- D03 triiron silicide: MACE-MPA-0 (machine-learned potential) average volume per atom 11.2 A^3/atom [lab value: volume 11.34 Å³/atom (diffraction)]
- CuGdSi [P4/nmm, No. 129]: r2SCAN net magnetic moment μ 2.44 μB per atom [lab value: CuGdSi (AlB2 type, P6/mmm): saturation moment per atom 2.3 μB]
- Ca3AsClBr2 [P4/mmm]: PBEsol elastic stiffness coefficient c33 89.56 GPa, elastic stiffness coefficient c44 17.79 GPa, VRH Poisson's ratio 0.233, aggregate compressional wave velocity VP 4.679 km s⁻¹, polycrystalline transverse sound velocity 2.760 km s⁻¹, Debye temperature derived from elastic moduli 299.9 K
- VNi5 [Cmmm]: SevenNet-0 (machine-learned potential) wavenumber of the lowest-lying optical phonon at the Brillouin zone centre (negative if imaginary) 154.2 cm⁻¹
- SrNiO3 [P63mc], -2.25% biaxial strain in the (11-20) plane: HSE06 strain along the (11-20) plane normal 0.946 %
- MgSnPBi [I212121, No. 24]: PET-OMat-S (machine-learned potential) G_VRH 16.89 GPa, polycrystalline Young's modulus (Hill) 44.07 GPa, VRH Poisson's ratio 0.304, aggregate compressional wave velocity VP 3.436 km s⁻¹, polycrystalline transverse sound velocity 1.822 km s⁻¹, Debye temperature derived from elastic moduli 192.5 K
- HgCu2GeOTe3 [Cm, No. 8]: MACE-MPA-0 (machine-learned potential) formation energy from the elements -0.28 eV/atom
- SnHf3Si [Cmmm, No. 65]: r2SCAN formation energy from the elements -0.58 eV/atom
- LaPdCuCd [R3m]: PBEsol wavenumber of the lowest-lying optical phonon at the Brillouin zone centre (negative if imaginary) 72.08 cm⁻¹
- Zn5Au2Pd [I4/mmm, No. 139], under 12 GPa pressure: PBEsol DOS within ~0.2 eV of EF 0.207 states/eV per atom
- Pd4SrBa3Te4 [C2, No. 5]: mBJ calculated Eg (direct) 0.637 eV
- Al5AuNi2 [P2, No. 3]: v2-sregTM DOS within ~0.2 eV of EF 0.311 states/eV per atom
- Au4Hf [I4/mmm, No. 139]: PBEsol average volume per atom 17.6 A^3/atom
- C7H5NO5 [P-1, No. 2], under biaxial strain of -0.8% in the (100) plane: PET-OMat-S+D3(BJ) (machine-learned potential) total energy per atom referenced to zero strain 0.166 meV per atom, average in-plane stress (tensile positive) -0.272 GPa
- Pt3Nb [Pm-3m, No. 221]: PBEsol average volume per atom 15.4 A^3/atom [lab value: Pt3Nb (P21/m): volume 15.35 Å³/atom (diffraction)]
- NiSbSe4 [C2/m]: HSE06 calculated bandgap 0.00 eV